crystal, space group, case, measured, method, remark, result
ilmenite sodium bismuthate, -, on the r2SCAN structure, -, G0W0 from r2SCAN, -, calculated minimum direct energy gap 3.18 eV
monoclinic yttrium chloride (YCl3), C2/m, -, volume 31.05 Å³/atom (diffraction), MS2, -, V/N 33.0 Å³ per atom
Fe3Al2Si4, Cmcm, -, -, r2SCAN+D3, -, μ_spin(Fe) 0.00 Bohr magnetons
tetragonal copper iron sulfide (CuFeS2), I-42d, -, -, r2SCAN+rVV10, without LO-TO splitting, highest phonon wavenumber at q = 0 (without LO–TO splitting) 368 1/cm